Simulation summary

| crystal | space group | system | theory | calculated band-gap energy [eV] | observed |
|---|---|---|---|---|---|
| InSc₃O₆ | Cm, monoclinic | - | DFT-HSE06 | 5.32 | - |
| ordered MoS₀.₂₅Se₁.₇₅ | Pm, monoclinic | -2% axial strain in the [100] direction | DFT (LDA) | 0.81 | - |
| InGa₅N₆ | P3m1, trigonal | - | B3LYP | 2.40 | - |
| ordered SnSi₁.₅Ge₀.₅C₂ | R3m, rhombohedral | under 4.5 GPa pressure | optB88-vdW | 0.00 | - |
| ordered YCI₀.₅Br₀.₅ | - | 2D sheet | SCAN | 0.00 | - |
| LaLuO₃ | P3m1, trigonal | - | MS2 | 4.29 | LaLuO3 (Pnma): optical gap = 5.6 eV (at an unstated temperature, on a single crystal) |
| LiLaVAs₂ | Pmmm, orthorhombic | FM spin arrangement | DFT (LDA) | 0.00 | - |
| ordered Hf₀.₂₅Ti₀.₇₅Si | P2₁/m, monoclinic | -1.5% axial strain in the [100] direction | LAK | 0.00 | - |
| NbMo₂ReS₈ | P-6m2, hexagonal | under biaxial strain of +1.6% in the (0001) plane, other dimensions fixed | PBE+D3(BJ) | 0.00 | - |
| ordered W₀.₅Mo₀.₅S₂ | P-6m2, hexagonal | +3.6% axial strain in the [0001] direction | GW (G0W0 from LDA) | 1.50 | unstrained W0.5Mo0.5S2 (alloy, P63/mmc): band gap = 1.4 eV (photoluminescence at ambient conditions) |
| MnSe | P6₃/mmc, hexagonal | +1.5% (10-10) biaxial strain | DFT-PBEsol | 0.00 | unstrained MnSe (NaCl type, Fm-3m): band gap = 2.5 eV |
| CdGa2O4 | I-4 | - | HSE06@PBE | 3.44 | CdGa2O4 (Fd-3m): band gap = 3.5 eV (powder, diffuse reflectance) |
| VPt7Si5Ge3 | Pm | - | DFT-PBEsol | 0.00 | - |
| Au₂Cu₂InSn | I4mm, tetragonal | - | PBE+D3(BJ) | 0.00 | - |
| ordered PbS₀.₅Se₀.₅ | R-3m, rhombohedral | - | HSEsol | 0.80 | PbS0.5Se0.5 (alloy, Fm-3m): band gap = 0.33 eV (300 K) |
| SiC | P3m1, trigonal | under biaxial strain of +1.5% in the (0001) plane, other dimensions fixed | PBE0@PBE | 3.26 | unstrained SiC (2H, P63mc): band gap = 3.33 eV |